Lattice constant c: calculated and measured

### InMg (P4/mmm)
| source | value | notes |
|---|---|---|
| GGA-PBE | 4.431 Å | calculated |
| GGA-PBEsol | 4.349 Å | calculated |
| r²SCAN | 4.325 Å | calculated |
| expt. | 4.392 Å | diffraction |
| expt. | 4.38 Å | L1_0 (AuCu type) |
| expt. | 4.39 Å | NaBi type |

### GdMnSi (P4/nmm)
| source | value | notes |
|---|---|---|
| GGA-PBEsol | 7.059 Å | calculated |
| expt. | 7.18 Å | powder diffraction |
| expt. | 7.183 Å | powder X-ray diffraction |
| expt. | 7.16 Å | polycrystal, powder X-ray diffraction |

### Tl-2212 (Tl2Ba2CaCu2O8)
| source | value | notes |
|---|---|---|
| LDA | 29.44 Å | calculated |
| r²SCAN | 29.98 Å | calculated |
| HSE | 29.96 Å | calculated |
| expt. | 29.55 Å | 2212, tetragonal |
| expt. | 29.4 Å | tetragonal, 2212 |
| expt. | 29.318 Å | - |
| expt. | 29.39 Å | Bi2212 type |

### matlockite PbFCl (P4/nmm)
| source | value | notes |
|---|---|---|
| LDA | 7.066 Å | calculated |
| expt. | 7.23 Å | matlockite, 299 K, X-ray diffraction |
| expt. | 7.21 Å | matlockite |
| expt. | 7.233 Å | matlockite |
| expt. | 7.246 Å | diffraction |

### D022 TaPd3 (I4/mmm)
| source | value | notes |
|---|---|---|
| HSE | 7.986 Å | calculated |
| r²SCAN | 8.006 Å | calculated |
| GGA-PBEsol | 7.956 Å | calculated |
| expt. | 7.978 Å | D022 |

### Na6MnTe4 (P63mc)
| source | value | notes |
|---|---|---|
| GGA-PBEsol | 7.578 Å | calculated |
| expt. | 7.748 Å | diffraction |

### beta-As2Te3 (R-3m)
| source | value | notes |
|---|---|---|
| r2SCAN+D3(BJ) | 29.73 Å | calculated |
| HSE06+D3 | 29.33 Å | calculated |
| r2SCAN+rVV10 | 29.83 Å | calculated |
| expt. | 29.492 Å | 300 K, powder diffraction |

### Y3CuGeS7 (P63)
| source | value | notes |
|---|---|---|
| HSE | 5.812 Å | calculated |
| expt. | 5.765 Å | hexagonal |

### BaAg2Ge2 (I4/mmm)
| source | value | notes |
|---|---|---|
| GGA-PBEsol | 10.59 Å | calculated |
| r²SCAN | 10.72 Å | calculated |
| expt. | 10.69 Å | diffraction |

### K2As2SnS6 (P-3)
| source | value | notes |
|---|---|---|
| LDA | 7.05 Å | calculated |
| GGA-PBE | 7.406 Å | calculated |
| GGA-PBEsol | 7.226 Å | calculated |
| expt. | 7.204 Å | 293 K, diffraction |

### Nd3MnAlS7 (P63)
| source | value | notes |
|---|---|---|
| GGA-PBE | 6.138 Å | calculated |
| expt. | 6.07 Å | - |

### C14 HfMn2
| source | value | notes |
|---|---|---|
| PBE0 | 8.618 Å | calculated |
| LDA | 7.959 Å | calculated |
| GGA-PBEsol | 8.021 Å | calculated |
| expt. | 8.213 Å | diffraction |
| expt. | 8.237 Å | MgZn2 type (C14) |

### Cs3MnBr5 (I4/mcm)
| source | value | notes |
|---|---|---|
| r²SCAN | 15.56 Å | calculated |
| expt. | 15.57 Å | Cs3CoCl5 type, powder, X-ray diffraction |

### NiSi3P4 (I-42m)
| source | value | notes |
|---|---|---|
| GGA-PBE | 10.44 Å | calculated |
| GGA-PBEsol | 10.35 Å | calculated |
| LDA | 10.3 Å | calculated |
| expt. | 10.35 Å | diffraction |
| expt. | 10.345 Å | tetragonal famatinite type, 300 K, powder XRD |

### RbZn4As3 (P4/mmm)
| source | value | notes |
|---|---|---|
| HSE | 10.47 Å | calculated |
| r²SCAN | 10.41 Å | calculated |
| GGA-PBEsol | 10.22 Å | calculated |
| expt. | 10.355 Å | 200 K, diffraction |

### V3As2 (P4/m)
| source | value | notes |
|---|---|---|
| GGA-PBEsol | 3.25 Å | calculated |
| expt. | 3.336 Å | single crystal, X-ray diffraction |